Compound  Space group  System  measured  Method  Calculated smallest direct gap [eV]
cubic barium selenide (BaSe)  Fm-3m, #225  with the lattice vectors of SrSe  unstrained BaSe (NaCl type, Fm-3m): smallest direct gap = 3.66 eV (single crystal, 2 K, direct gap at X point)  LDA  1.354
orthorhombic AlGa2N3  Fmm2, #42  -  AlGa2N3 (alloy, P63mc): band gap = 4.09 eV (film, photoluminescence peak)  HSE06@PBE  2.945
monoclinic GeSiO4  C2, #5  uniaxial ε_[100] = +1.5%, ε⊥ = 0  -  PBE  4.393
orthorhombic vanadium oxytrifluoride (VOF3)  Pnc2, #30  (100)-plane biaxial strain: +1.5%  -  PBE  2.209
InAlP2  P-4m2  -  Al0.5In0.5P (alloy, F-43m): smallest direct gap = 2.61 eV (film, 6e+17 carriers per cm³, p-type cladding layer in laser structure, photoreflectance)  GW (G0W0 from PBEsol)  2.456
orthorhombic LiAgS2  Pnnm, #58  uniaxial ε_[001] = +1.5%, ε⊥ = 0  -  PBEsol  0.823
tetragonal K2TaNbO6  P4/mmm, #123  -  -  PBE  2.007
rhombohedral Ru4Ge3Si  R3, #146  (0001)-plane biaxial strain: +1%  -  r2SCAN  0.291